HSE06 gives Y2Hf2O5Se2 [I4/mmm] a calculated minimum direct band gap of 3.04 eV and a calculated energy gap including spin-orbit interaction of 2.88 eV.
r2SCAN gives BaZr(BO3)2 [R-3c] a calculated minimum direct band gap of 4.86 eV.
HSE06 predicts that BaBi2Ta2O9 [I4/mmm] has a calculated minimum direct band gap of 3.89 eV and a calculated energy gap including spin-orbit interaction of 3.06 eV.
r2SCAN gives CdSc2O4 [Pnma] a calculated minimum direct band gap of 3.22 eV.
HSE06 gives Ba2InNbO6 [Fm-3m] a calculated minimum direct band gap of 5.17 eV.
HSE06 gives CaMg5As4 [P-3m1] a calculated minimum direct band gap of 1.99 eV.
HSE06 gives chalcopyrite CdSiAs2 [I-42d] a calculated minimum direct band gap of 1.43 eV and a calculated energy gap including spin-orbit interaction of 1.39 eV. Experimentally, it has a band gap of 1.6 eV and a band gap of 1.55 eV (chalcopyrite).
HSE06 predicts that Y3BiO7 [Cmcm] has a calculated minimum direct band gap of 3.12 eV and a calculated energy gap including spin-orbit interaction of 2.92 eV.
HSE06 gives Cd5SeS4 [I-4] a calculated minimum direct band gap of 1.96 eV and a calculated energy gap including spin-orbit interaction of 1.91 eV.